Calculated properties

Within LAK, SnSi4Ge5 (#160) (remark: doubtful: it includes the strain energy of another functional's geometry) is found to have an enthalpy of formation of 0.09 eV atom⁻¹.

Within r2SCAN+D4, demicheleite-(Br) (BiSBr) (biaxial ε∥ = -4.5%, (100) plane) is found to have a calculated minimum direct energy gap of 2.363 eV. Experiment gives BiSBr (Pnma) a smallest direct gap of 2.03 eV (film, photothermal deflection spectroscopy).

NbW2TiS8 (#156) (biaxial ε∥ = -2%, (0001) plane) was studied in GFN1-xTB (tight binding), where its density of states N(E) averaged over approximately EF ± 0.4 eV equals 0.469 states/eV per atom, its E(ε) − E(0) equals 8.197 meV per atom and its mean biaxial stress (tension positive) equals -4.252 GPa.

Within revTPSS, low quartz (SiO2) is found to have an average volume per atom of 13.1 Å^3/atom. Measurements on it find a volume of 12.56 Å³/atom (diffraction).